Simulation summary

Ba2CuP2 in #12
functional: r2SCAN+rVV10
atomic volume: 29.5 Å³ per atom

KCu3S2 in P-3m1
functional: r2SCAN+rVV10
atomic volume: 22.3 Å³ per atom
experimental value: KCu3S2 (C2/m): volume = 18.23 Å³/atom (diffraction)

LiPdH in #123
functional: r2SCAN
atomic volume: 10.1 Å³ per atom

Na2SiO3 in #36, spin polarisation off
functional: r2SCAN
atomic volume: 12.7 Å³ per atom
experimental value: Na2SiO3 (Cmc21): volume = 12.58 Å³/atom (diffraction)

NaCa2N in R-3m
functional: r2SCAN+rVV10
atomic volume: 26.8 Å³ per atom

NaCu2Si in #166
functional: r2SCAN
atomic volume: 18.4 Å³ per atom

ScBeB in #194
functional: r2SCAN
atomic volume: 11.6 Å³ per atom

K2BaSiTe4 in I-42m
functional: r2SCAN+rVV10
atomic volume: 35.8 Å³ per atom

CaPd5 in #191
functional: r2SCAN
atomic volume: 17.9 Å³ per atom
experimental value: volume = 16.15 Å³/atom (diffraction)

LuOsB4 in #65
functional: r2SCAN
atomic volume: 9.9 Å³ per atom

GaGeS in #166
functional: r2SCAN
atomic volume: 22.9 Å³ per atom

YGaGe in #109
functional: r2SCAN
atomic volume: 20.6 Å³ per atom

CsCa(CO3)F in #187
functional: r2SCAN
atomic volume: 16.1 Å³ per atom
experimental value: CsCa(CO3)F (P-62m): volume = 16.19 Å³/atom (293 K, diffraction)

MgCdO2 in #33
functional: r2SCAN
atomic volume: 13.8 Å³ per atom

MgCrMoO4 in C2
functional: HSE06
atomic volume: 10.9 Å³ per atom

Cs3Ta3O6(BO3)2 in #157
functional: r2SCAN+rVV10
atomic volume: 13.8 Å³ per atom

TaO2(ClO2) in #11
functional: r2SCAN+rVV10
atomic volume: 14.3 Å³ per atom

RbMg2Bi2 in #139
functional: r2SCAN+rVV10
atomic volume: 32.6 Å³ per atom

RaBaCu4As4 in #65
functional: r2SCAN
atomic volume: 21.5 Å³ per atom

delafossite CuGaO2 in #166
functional: r2SCAN+rVV10
atomic volume: 10.8 Å³ per atom
experimental value: volume = 11.32 Å³/atom (diffraction)

Mg3In2As4 in P-42m
functional: rev-vdW-DF2
atomic volume: 26.4 Å³ per atom

TaVH2 in #10
functional: r2SCAN
atomic volume: 9.1 Å³ per atom

WOBr3 in #14
functional: r2SCAN
atomic volume: 26.5 Å³ per atom

Cs2TlAsBr6 in R-3
functional: r2SCAN+rVV10
atomic volume: 36.7 Å³ per atom